Computed values

At the GGA-PBE level, the (110) face of ZrGeTe₄ (Cmc2₁) (7.7 Å thick) shows an ionization potential (IP) of 4.72 eV.
At the GGA-PBE level, the (11-20) surface of MgZnO2 (R3m) (9.8 Å film) shows an ionization potential (IP) of 5.53 eV.
At the GGA-PBE level, the (001) face of alpha-sodium metavanadate (8.4 Å thick) shows an ionization potential (IP) of 6.55 eV.
At the HSEsol level, a Bi_Zr center (site 1 of 2) in a sheet of Zr₂N₂ClBr (site fraction 1/8) (remark: doubtful) shows an ionization potential (IP) of 7.19 eV.
At the PBE+D3(BJ) level, an isolated sheet of BiSbS₃ (Pnma) (2-layer stack) shows an ionization potential (IP) of 5.53 eV.
According to GGA-PBEsol, an isolated sheet of Ti₃SSe₅ has an ionization potential (IP) of 6.24 eV.
At the r²SCAN level, the (010) face of Al₂GaInSb₄ (Cm) (11.0 Å thick) shows an ionization potential (IP) of 4.91 eV.
At the GGA-PBEsol level, the (10-10) face of wurtzite magnesium oxide (8.6 Å thick) shows an ionization potential (IP) of 5.50 eV. Measurements on MgO (Fm-3m) find an ionisation energy of 6.7 eV (MIES).
At the PBE0@PBE level, an isolated sheet of orthorhombic germanium monosulfide (2-layer stack) shows an ionization potential (IP) of 5.62 eV. As measured, GeS (orthorhombic layered, Pnma) has an ionisation energy of 5.74 eV (XPS).
At the r²SCAN+rVV10 level, an isolated sheet of alpha-molybdenum(VI) oxide (2-layer stack) shows an ionization potential (IP) of 8.83 eV. Experimentally, MoO3 (Pnma) has an ionisation energy of 9.5 eV.
According to DFT-LDA, an isolated sheet of 4H-tin disulfide (1L) has an ionization potential (IP) of 7.18 eV. When SnS2 (P-3m1) is measured, the ionisation energy is 6.44 eV (single crystal, 300 K, slight surface contamination, possible band bending, XPS).
At the DFT-LDA level, the (100) face of CdKSb (P4/nmm) (11.9 Å thick) shows an ionization potential (IP) of 3.53 eV.